Calculated properties

At the LDA level, copper dialuminide in Cmmm shows a volume of 14 Å³ per atom. In experiments on CuAl2 (I4/mcm), the volume is 14.96 Å³/atom (diffraction).

At the r²SCAN+rVV10 level, HfZr2Se3Te3 in Cm shows a volume of 29 Å³ per atom.

At the PBEsol level, the Mg-Ti-Ir-Al compound MgTiIrAl in F-43m ((001) plane strained biaxially by +0.8%) shows a volume of 15 Å³ per atom.

According to r²SCAN+D3(BJ), Zr3S4Te2 in P3m1 has a lowest optical phonon at the zone centre (negative if imaginary) of 20.45 cm⁻¹.